First-principles data

When Sb6MoO12 in R-3 is calculated with DFT (r2SCAN), the V/N is 16.3 Å³ per atom.
We ran DFT-PBEsol on NaAlS2 in P-3m1 and found that its V/N is 17.8 Å³ per atom.
When Sc4SnGeSe2 in P2/m is calculated with DFT (LDA), the V/N is 20.3 Å³ per atom.
When NbMoCr2N2 in P4mm (-1.5% biaxial strain in the (001) plane) is calculated with DFT (r2SCAN), the V/N is 10.6 Å³ per atom.
We ran SevenNet-0 (machine-learned potential) on KCN5O2 in Cc and found that its V/N is 15.8 Å³ per atom.
We ran DFT-PBEsol on Ba3Sc2Bi4 in C2/m (biaxially strained by -0.75% in the (100) plane) and found that its V/N is 37.2 Å³ per atom.
We ran SCAN on ScSn2TaO6 in Fm-3m and found that its V/N is 13.2 Å³ per atom.
We ran DFT (r2SCAN) on Ta6PdAu in P4/mmm and found that its V/N is 17.5 Å³ per atom.
In the lab, La2MoO6 (I-42m) shows a volume of 14.85 Å³/atom (diffraction). We ran DFT-PBEsol on La2MoO6 in I-42m and found that its V/N is 16.2 Å³ per atom.
When niobium digermanide (NbGe2) in I4/mmm (biaxially strained by -0.75% in the (001) plane) is calculated with vdW-DF2, the V/N is 18.0 Å³ per atom.
We ran TM on V4RhPt in F-43m and found that its V/N is 13.3 Å³ per atom.
Experimentally, La4Ni3O8 (I4/mmm) at ambient pressure has a volume of 13.72 Å³/atom (diffraction). When T′-La-438 (4 GPa) is calculated with PET-OMAD-S (machine-learned potential), the V/N is 12.9 Å³ per atom.
When Y3Ru2Pb in P4/mmm is calculated with DFT (LDA), the V/N is 21.1 Å³ per atom.
We ran MS2 on In4C2SSe in I-4 and found that its V/N is 21.2 Å³ per atom.
We ran PET-OMat-S (machine-learned potential) on PbMgSeTe in P2/m and found that its V/N is 28.3 Å³ per atom.
We ran DFT-PBEsol on Ba2MnZn2As2O2 in I4/mmm (ISPIN = 1) and found that its V/N is 18.3 Å³ per atom.
As measured, C6Cl2N2S4 (P21/c) at ambient pressure has a volume of 16.90 Å³/atom (293 K, diffraction). We ran rVV10 on C6Cl2N2S4 in P21/c (6 GPa) and found that its V/N is 13.7 Å³ per atom.
When CoPtCu3Al3 in P4mm is calculated with DFT (r2SCAN), the V/N is 12.6 Å³ per atom.
We ran DFT (r2SCAN) on SnGe3Se4 in Pmmm and found that its V/N is 23.5 Å³ per atom.
When LiBSe2 in I-42d (-1% uniaxial strain along [001]) is calculated with DFT-PBEsol, the V/N is 17.4 Å³ per atom.
We ran DFT-PBEsol on La2Au2CuPt3 in Cm and found that its V/N is 19.8 Å³ per atom.
In the lab, Ag3AsS4 (Pmn21) at ambient pressure shows a volume of 22.33 Å³/atom (diffraction). When silver tetrathioarsenate (Ag3AsS4) in Pmn21 (2 GPa) is calculated with DFT-PBEsol, the V/N is 20.6 Å³ per atom.
When Cr3Te2Se2 in C2/m is calculated with PET-OMat-S (machine-learned potential), the V/N is 22.8 Å³ per atom.
When Nb4MnRu in Pmmn is calculated with MACE-MPA-0 (machine-learned potential), the V/N is 16.2 Å³ per atom.